Sc2TiRu3 (space group P-3m1, no. 164) by LDA (remark: doubtful) -> DOS within ~0.4 eV of EF 0.629 states/eV per atom
Fe7Co5NiPt (space group Amm2) by PBEsol -> magnetic moment 2.12 Bohr magnetons per atom
ordered W0.5Mo0.5 (space group Cmmm, no. 65), neutral tungsten vacancy, Mo-rich limit, 32-atom supercell by SevenNet-0 (machine-learned potential) -> formation enthalpy 2.74 eV
K2NaN9 (space group C2/m, no. 12) by PBEsol -> electron effective mass m* 1.41 m₀
(100)-oriented PtPdSi2 surface (space group Pmn21, no. 31), 7.1 Å slab by LDA -> surface energy σ 1.78 J/m2
2H beta-GaSe, cadmium substitutional on gallium, sublattice concentration 1/16 by optB88-vdW (remark: doubtful: the moment doesn't fit the electron count, so bands are partly filled on this k-mesh) -> calculated maximum gap around the Fermi energy 0.539 eV, calculated E_LUMO − E_HOMO 0.000 eV [measured: undoped GaSe (P63/mmc): band gap 2.0 eV]
CdTe, neutral cadmium antisite on the tellurium site, supercell of 32 atoms by rSCAN -> max. atomic spin moment ms 0.160 μ_B
Cs2MgZnF6 (space group Fm-3m), Li substituting for Zn, 1 in 4 by r²SCAN -> lattice parameter a 8.427 angstrom, average of the 6 shortest interatomic distances from the doping site 2.257 angstrom, relative change in volume per atom 0.863 %
SnSe2O6 (space group P21/c, no. 14) by MACE-MPA-0 (machine-learned potential) -> average volume per atom 16.2 Å³ per atom
ordered In0.5Ga0.5P0.5As0.5 (space group P3m1, no. 156), mercury substitutional on indium (next to 1 As and 3 P), 25% Hg-doped by PBE -> lattice parameter a 4.092 angstrom, length of lattice vector c 13.77 angstrom, average of the 4 shortest interatomic distances from the doping site 2.591 angstrom, relative change in volume per atom -0.696 %
hexagonal ZnIn2S4 (space group P63mc, no. 186) by r²SCAN+D3(BJ) -> lattice parameter a 3.873 angstrom, length of lattice vector c 24.44 angstrom [measured: a = 3.85, c = 24.68 Å (diffraction)]
TaC (space group P63mc, no. 186), neutral carbon vacancy (site 2 of 2), Ta-rich limit, 32-atom supercell by PET-OMAD-S (machine-learned potential) -> formation enthalpy 1.09 eV
tetragonal PbTiO3 (space group P4mm) by PBE -> lattice parameter a 3.842 angstrom, length of lattice vector c 4.761 angstrom [measured: a = 3.899, c = 4.153 Å (tetragonal perovskite, 298 K)]
WMoS4 (space group C2/m), sheet, 1 layer by PBE+D3(BJ) -> cleavage energy 0.54 J/m2
ordered Cd0.5Zn0.5Te, (110)-cut slab, around 9 angstroms thick, outermost tellurium swapped out for selenium by revPBE -> IP 5.35 eV
HfTiSi2 (space group Pmn21), (100) surface, 3.7 Å film by MACE-MPA-0 (machine-learned potential) -> surface energy σ 1.82 J/m2
ZnGeN2 (space group R3m) by SevenNet-l3i5+D3(BJ) (machine-learned potential) -> formation energy from the elements -0.14 eV per atom
HfTaN2 (space group P-6m2), (11-20) surface, 9.1 Å film by PBE -> mean nearest-neighbor separation 2.141 angstrom, geometric slab thickness excluding atomic radii 7.629 angstrom, smallest interatomic separation 2.019 angstrom
RhCu (space group P-6m2) by PBE -> magnetic moment 0.20 Bohr magnetons per atom
LaYTa2O8 (space group P2, no. 3), neutral tantalum self-interstitial, supercell of 24 atoms by PBE -> net spin magnetisation per cell 1 μ_B, max. atomic spin moment ms 0.542 μ_B
Al3As2PO12 (space group C2, no. 5) by r²SCAN (remark: doubtful) -> directionally averaged hole effective mass (harmonic mean) 8.200 m₀
(001)-oriented MnP-type PdGe surface, 6.3 Å slab by PBEsol (remark: doubtful: it includes the strain energy of another functional's geometry) -> surface energy σ 1.36 J/m2
Ni3S2 (space group R32) by PBEsol (remark: doubtful: it includes the strain energy of another functional's geometry) -> formation energy from the elements -0.45 eV per atom [measured: formation enthalpy -203 kJ/mol (trigonal, 298 K)]
(100)-oriented CsAg3S2 surface (space group C2/m, no. 12), 7.3 Å slab by PBEsol -> surface energy σ 0.49 J/m2